[DFT (r2SCAN)] MgScAlO4 [P2/m]: modulus of rigidity (G) = 88 GPa, E-modulus = 226 GPa
[DFT (r2SCAN)] C14 Laves phase Zn2Mg: modulus of rigidity (G) = 42 GPa, E-modulus = 107 GPa [measured: shear modulus 32.6 GPa (single crystal, Hill average of measured single-crystal elastic constants), Young's modulus 68.65 GPa (hexagonal Laves, polycrystal)]
[DFT (LDA)] AlGaHf4C2 [P-6m2, No. 187]: modulus of rigidity (G) = 113 GPa, E-modulus = 272 GPa
[r²SCAN+rVV10] Ag3CsSe2 [C2/m, No. 12]: modulus of rigidity (G) = 14 GPa, E-modulus = 38 GPa
[r²SCAN+U] KGe2V3O9 [P63/mmc, No. 194]: modulus of rigidity (G) = 51 GPa, E-modulus = 132 GPa
[r²SCAN+rVV10] SnAg7 [P-6m2, No. 187]: modulus of rigidity (G) = 31 GPa, E-modulus = 84 GPa
[DFT (r2SCAN)] titanium tin carbide MAX phase: modulus of rigidity (G) = 100 GPa, E-modulus = 245 GPa [measured: shear modulus 83.9 GPa, Young's modulus 207.4 GPa]
[DFT (r2SCAN)] Sc11Ga20CrO48 [P1]: modulus of rigidity (G) = 79 GPa, E-modulus = 202 GPa
[r²SCAN+U] Ca3ZnV4P8O32 [C2/m, No. 12]: modulus of rigidity (G) = 55 GPa, E-modulus = 135 GPa
[DFT (r2SCAN)] Ir3Zr5 [P63/mcm, No. 193]: modulus of rigidity (G) = 51 GPa, E-modulus = 138 GPa
[DFT (r2SCAN)] TiHfN [P3m1, No. 156]: modulus of rigidity (G) = 79 GPa, E-modulus = 206 GPa
[DFT (r2SCAN)] scandium disilicide (ScSi2) [Cmcm, No. 63]: modulus of rigidity (G) = 74 GPa, E-modulus = 176 GPa
[DFT (r2SCAN)] Mn2Pd4InSn [R-3m]: modulus of rigidity (G) = 37 GPa, E-modulus = 101 GPa
[DFT (r2SCAN)] BaAl5 [P6/mmm]: modulus of rigidity (G) = 35 GPa, E-modulus = 86 GPa
[DFT (r2SCAN)] GeSiTe3 [P-31m, No. 162]: modulus of rigidity (G) = 10 GPa, E-modulus = 27 GPa
[DFT (r2SCAN)] Pb2AlHf5 [I4/mcm, No. 140]: modulus of rigidity (G) = 55 GPa, E-modulus = 143 GPa
[DFT (r2SCAN)] AlFeGe [I4mm, No. 107]: modulus of rigidity (G) = 84 GPa, E-modulus = 209 GPa
[r²SCAN+rVV10] KHg(OCN)3 [P21/c]: modulus of rigidity (G) = 7.2 GPa, E-modulus = 19.3 GPa
[r²SCAN+rVV10] potassium metaantimonate (KSbO3) [Fd-3m, No. 227]: modulus of rigidity (G) = 84 GPa, E-modulus = 208 GPa
[DFT-PBEsol] gamma-Nb4N3: modulus of rigidity (G) = 155 GPa, E-modulus = 398 GPa
[DFT (r2SCAN)] MnCuLiO4 [Imma, No. 74]: modulus of rigidity (G) = 70 GPa, E-modulus = 181 GPa
[DFT (r2SCAN)] Ag2BaS2 [P-3m1, No. 164]: modulus of rigidity (G) = 20 GPa, E-modulus = 53 GPa
[r²SCAN+U] Ni3(AsO4)2 [Cmce]: modulus of rigidity (G) = 76 GPa, E-modulus = 196 GPa
[r²SCAN+rVV10] Mg7Ba2 [R-3m, No. 166]: modulus of rigidity (G) = 15 GPa, E-modulus = 39 GPa